First-principles data

Formula & Space group & System & Theory & Result & experiment \\
\hline
monoclinic CuCr$_{2}$S$_{4}$ & Cm & - & PBE & largest atomic moment 2.65 μB; magnetisation 0.51 T; size of the spin polarisation at Fermi level 100 %; lead of parallel spins over the best other order 31 meV per magnetic atom & CuCr2S4 (normal spinel, Fd-3m): saturation moment per atom 0.654 μB \\
monoclinic SbSeI & C2/m & - & r2SCAN+rVV10 & energy of formation -0.36 eV/atom & SbSeI (Pnma): formation enthalpy -77.31 kJ/mol (powder, 298 K, electromotive force) \\
monoclinic Cs$_{2}$CN$_{2}$ & C2/m & - & r2SCAN & net moment 0.00 μB/atom & - \\
orthorhombic NaBaCdAs$_{2}$ & Pmmm & - & HSE06 & energy of formation -0.70 eV/atom & - \\
cubic Rb$_{2}$TlGaF$_{6}$ & F-43m & - & HSE06 & calculated band gap 6.96 eV & - \\
Pb3WO6 & R-3 & - & r2SCAN & net moment 0.00 μB/atom & - \\
defect chalcopyrite HgAl2Se4 & I-4 & - & HSE06 & calculated band gap 2.46 eV & - \\
ThZnBiN & P4/nmm & - & HSE06 & calculated least direct gap 0.48 eV & - \\
tetragonal CaCo$_{2}$Ni$_{2}$B$_{4}$ & P4$_{2}$mc & non-spin-polarized & r2SCAN & energy of formation -0.30 eV/atom & - \\
hexagonal CaY$_{2}$C & P6$_{3}$/mmc & - & r2SCAN & energy of formation -0.27 eV/atom & - \\
AcPd2Al3 & Cmcm & - & r2SCAN & density 7.33 g/cm³; energy above competing phases 5 meV/atom; cohesive energy 4.56 eV/atom; states at Fermi level 0.41 per eV per atom & - \\
tetragonal Sr$_{2}$AlRuO$_{6}$ & I4/mmm & - & r2SCAN & net moment 0.00 μB/atom & - \\
Ce3PbB & Pm-3m & - & PBE & energy of formation -0.24 eV/atom & - \\
PbPt2O6 & Pnnm & no spin & r2SCAN & density 10.39 g/cm³; cohesive energy 4.15 eV/atom & - \\
RbScO2 & R-3m & - & r2SCAN+rVV10 & volume 14.5 Å³/atom & RbScO2 (P63/mmc): volume 14.63 Å³/atom (diffraction) \\
tetragonal BaMnIn$_{2}$O$_{5}$ & I4/mcm & - & r2SCAN & volume 13.1 Å³/atom & - \\